How well do first-principles methods describe MgC2 (P42/mnm)?

### Lattice constant a
| source | value | notes |
|---|---|---|
| r²SCAN+rVV10 | 3.926 Å | calculated |
| r²SCAN | 3.936 Å | calculated |
| HSE06 | 3.926 Å | calculated |
| lab | 3.92 Å | tetragonal |
| lab | 3.934 Å | powder, diffraction |

### Density
| source | value | notes |
|---|---|---|
| PBE | 2.07 g/cm³ | calculated |
| r²SCAN | 2.1 g/cm³ | calculated |
| rev-vdW-DF2 | 2.1 g/cm³ | calculated |
| HSE06 | 2.102 g/cm³ | calculated |
| r²SCAN+rVV10 | 2.12 g/cm³ | calculated |
| lab | 2.1 g/cm³ | tetragonal |
| lab | 2.073 g/cm³ | X-ray |
| lab | 2.07 g/cm³ | tetragonal |

### Lattice constant c
| source | value | notes |
|---|---|---|
| r²SCAN+rVV10 | 4.899 Å | calculated |
| HSE06 | 4.943 Å | calculated |
| r²SCAN | 4.934 Å | calculated |
| lab | 5.02 Å | tetragonal |
| lab | 5.021 Å | powder, diffraction |

### Formation energy
| source | value | notes |
|---|---|---|
| rev-vdW-DF2 | 0.311 eV/atom | calculated |
| the RPA on formation and cohesion (on r²SCAN's orbitals) | 0.18 eV/atom | calculated |
| RPA@r²SCAN | 0.195 eV/atom | calculated |
| LDA | 0.52 eV/atom | calculated |
| r²SCAN | 0.31 eV/atom | calculated |
| HSE06 | 0.408 eV/atom | calculated |
| PBE | 0.424 eV/atom | calculated |
| r²SCAN+rVV10 | 0.313 eV/atom | calculated |
| lab | 21 kcal/mol, or 0.304 eV/atom | formation enthalpy, 298 K |
| lab | 87.86 kJ/mol, or 0.3035 eV/atom | formation enthalpy, tetragonal, 298.15 K |
| lab | 20 kcal/mol, or 0.289 eV/atom | formation enthalpy, 298 K |
| lab | 87.864 kJ/mol, or 0.30355 eV/atom | formation enthalpy, 298 K |